Calculated properties

compound  symmetry  case  functional  remark  result  observed
Zr6IrPd  I4/mmm  -  r2SCAN  -  average volume per atom 20.5 Å3/atom  -
HfZr4Ga  P4/mmm  -  r2SCAN  -  average volume per atom 21.7 Å3/atom  -
HgI  I4/mmm  -  optB88-vdW  -  average volume per atom 42.2 Å3/atom  volume = 35.39 Å³/atom (diffraction)
BeHg3S2Se2  Fmm2  -1% (001) biaxial strain  r2SCAN  without LO-TO splitting  highest phonon wavenumber at q = 0 (without LO–TO splitting) 519 1/cm  -
zinc-blende Sn0.5Ge0.5  -  at p = 1.5 GPa  HSE06  doubtful  calculated bandgap energy 0.21 eV  -
SrRu2GeP  I4mm  -  LDA  -  density of states N(E) averaged over approximately E_F ± 0.4 eV 0.447 states/eV per atom  -
Ti3V3Al2C4  P-3m1  -  PBEsol  -  average volume per atom 11.6 Å3/atom  -
Nb3Mo5  Amm2  -  r2SCAN+SOC  -  formation energy -0.09 eV per atom  -
Mo4GeC2Sb  P-6m2  on the lattice of Nb4GeC2Sb  vdW-DF-cx  -  calculated bandgap energy 0.00 eV  -
YPt3P  P4mm  -  HSE06  -  average volume per atom 17.2 Å3/atom  -
AgZn3InS5  P1  at p = 3 GPa  PBEsol  doubtful  static relative permittivity 9.2  -
TiIrRhAl  I-4m2  -  HSE06  -  average volume per atom 14.0 Å3/atom  -